HSE06+D3 predicts that rhombohedral HgC2S2O6F6 (R-3, #148) has a V/N of 14.4 Å³ per atom.

DFT-HSE06 gives beta-Lu2Si2O7 a calculated smallest direct gap of 6.52 eV. In experiments on it, the optical gap is 7.15 eV (10 K, exciton peak in synchrotron VUV luminescence excitation).

r2SCAN+U+rVV10 predicts that orthorhombic CaMoO3 (Pnma, #62) has a maximum atomic magnetic moment μ_max of 1.01 μB, a saturation magnetisation μ_0M_s of 0.00 T and an energy gain of the FM state over the most stable alternative spin configuration of -65 meV per magnetic atom.

DFT-r2SCAN predicts that the (0001) surface of Ho6NpO12 (R-3) has a surface energy per unit area of 0.94 J/m².

r2SCAN+rVV10 gives Hg5In2Se8 (I-4m2) a magnetization M of 0.00 μ_B/atom.

r2SCAN+U (on a learned potential's structures, which DFT didn't relax again where its forces were small, with any size correction from that potential's own relaxations) predicts that trigonal Li2NiO2 (P-3m1, #164) (remark: here with no correction for the supercell's size) has an activation energy for oxygen migration by the vacancy mechanism along the most favourable path of 1.73 eV.

DFT-r2SCAN gives a dilute solid solution of silicon in epsilon-Co (P4132, #213) an E_sol(Si_Co) of -0.68 eV, a solution energy of Si on the Co site at saturation of 0.28 eV and a volume change per Si atom substituting for Co of 0.0 Å^3.

DFT-r2SCAN gives Sr7CoRh8Te8O48 (P1) a G-modulus of 42 GPa and a Young modulus of 108 GPa.

DFT-r2SCAN gives ScPd2Pb (Fm-3m) a V/N of 18.3 Å³ per atom.

the study of doping limits (r2SCAN, against HSE06's band edges) predicts that Mg2SnGeP4 (I-4) has an upper limit of the Fermi level under n-type doping, measured down from the CBM of 0.40 eV, a p-type pinning level E_pin − E_VBM of 0.66 eV and a lower of the n-type and p-type doping limits of 0.40 eV.

DFT-r2SCAN predicts that rhombohedral Sb8Te9 (R-3m, #166) has a magnetization M of 0.00 μ_B/atom.

RPA, on RPBE's structures predicts that the (201) surface plane of tetragonal MgPd6Sn (P4/mmm, #123) (sites: 1) has a carbon adsorption energy in the random phase approximation of 2.12 eV.

DFT-r2SCAN predicts that the (10-11) surface of NdPt3Al2 (P6/mmm) has a surface energy per unit area of 1.63 J/m².

revTPSS predicts that orthorhombic CaTi2N3 (Immm, #71) has a magnetization M of 0.00 μ_B/atom.

DFT-r2SCAN predicts that trigonal Cu2Cd2In (P-3m1, #164) has a magnetization M of 0.00 μ_B/atom.

RPBE gives orthorhombic Ti2Sn3 (Cmce, #64) (remark: +0.89 eV and +0.55 eV on other faces) a RPBE adsorption energy difference E_ads(H) − E_ads(N) of 0.855 eV.

r2SCAN+U gives Ruddlesden–Popper Ca3Mn2O7 (Cmc21, #36) a bulk modulus B of 165 GPa.

r2SCAN+rVV10 predicts that rhombohedral Na2ReBr6 (R-3, #148) has a V/N of 28.4 Å³ per atom.

DFT-HSE06 predicts that ilmenite-type MgGeO3 (R-3, #148) (remark: without LO-TO splitting) has a maximum zone-center phonon frequency (no LO-TO splitting) of 724 cm⁻¹. In the lab, it shows a highest zone-centre phonon of 722 cm⁻¹ (powder, Raman and infrared spectroscopy).

DFT-r2SCAN predicts that Ta2CH2 (P-3m1) has a bulk modulus B of 233 GPa.

DFT-r2SCAN gives TaPt3 (P21/m) a calculated density of 20.40 g/cm³, a formation energy ΔEcp relative to the most competing phases of -78 meV/atom, an atomization energy per atom of 7.02 eV atom⁻¹ and a N(EF) of 0.32 per eV per atom.

DFT-HSE06 predicts that orthorhombic Y4TiSi2O9F6 (Cmcm, #63) has a calculated energy band gap of 4.60 eV.

the study of a defect (r2SCAN, against HSE06's band edges) gives Se_i in lime (CaO) a formation energy of the defect with the Fermi level at mid-gap, under growth conditions that favour it of 5.82 eV and an interstitial formation energy at mid-gap (elemental reference) of 5.76 eV.

r2SCAN+rVV10 gives orthorhombic BaGa2Te2Se2 (Cccm, #66) an E_f of -1.08 eV atom⁻¹.